First-principles data

As measured, InP (P63mc) has a band gap of 1.42 eV (nanostructure, 300 K, photoluminescence).
Q: What does GW (G0W0 from PBE) give for wurtzite InP (space group P63mc)?
A: The computed E$_g$ (direct) is 1.264 eV.

Task: estimate the PET-OMat-S (machine-learned potential) result for Sr$_3$ZnFe$_2$O$_6$ (space group P4/mmm).
Answer: B$_0$ 92 GPa

Task: estimate the DFT (PBEsol) result for Hf$_2$ZrTiN$_4$ (space group Cm).
Answer: DOS near E$_F$ (about ±0.2 eV) 0.363 states/eV per atom

Task: estimate the DFT (PBE) result for monoclinic RuFeTe2Se2 (space group P2/m) (+1.5% equibiaxial strain in (100)) (remark: doubtful).
Answer: lowest q = 0 optical phonon frequency ν$_{opt}$ (minus sign if imaginary) 108.3 1/cm

Task: estimate the HSEsol result for HfGeO$_4$ (hafnium germanate) (space group P$\bar{4}$m2).
Answer: computed energy band gap 2.32 eV

Task: estimate the SCAN result for a sheet of ZrSnS2Se2 (+1.5% biaxial strain in its plane) (remark: doubtful).
Answer: ionization potential (IP) 6.29 eV

Task: estimate the PET-MAD-S 1.6 (machine-learned potential) result for SnPbSi (space group Cm) (remark: without LO-TO splitting).
Answer: highest optical phonon frequency at Γ 321 1/cm

Q: What does DFT (r2SCAN) give for PtCoGeSi (space group P21)?
A: The DOS near E$_F$ (about ±0.2 eV) is 0.484 states/eV per atom.

Q: What does DFT (PBE) give for Cs3LuH3Br3 (space group R3m) (at 1 GPa)?
A: The m$_e$* is 1.73 m_e.

Q: What does DFT (PBEsol) give for YMnC (space group P4/nmm)?
A: The B$_0$ is 110 GPa.

Measurements on unstrained MnPS3 (C2/m) find a band gap of 3.0 eV.
Task: estimate the vdW-DF result for MnPS$_3$ (manganese phosphorus trisulfide) (space group C2/m) (-0.5% biaxial strain in the (001) plane).
Answer: computed energy band gap 1.06 eV

Task: estimate the DFT (r2SCAN) result for a freestanding sheet of PbSb$_2$Te$_4$.
Answer: ionization potential (IP) 5.15 eV

Q: What does MS2 give for CuAl2-type Ta$_2$Ni (space group I4/mcm) (remark: doubtful: it includes the strain energy of another functional's geometry)?
A: The formation energy from the elements is -0.21 eV atom⁻¹.

Q: What does PET-OMat-S (machine-learned potential) give for In$_5$PAs$_2$Sb$_2$ (space group R3m) (remark: without LO-TO splitting)?
A: The highest optical phonon frequency at Γ is 279 1/cm.

Q: What does SevenNet-l3i5 (machine-learned potential) give for Zn$_3$Se$_2$Te (space group Imm2)?
A: The B$_0$ is 52 GPa.

Q: What does AM05 give for Ga$_2$AlPAs$_2$ (space group P3m1)?
A: The harmonic mean of the directional hole effective masses is 0.150 m_e.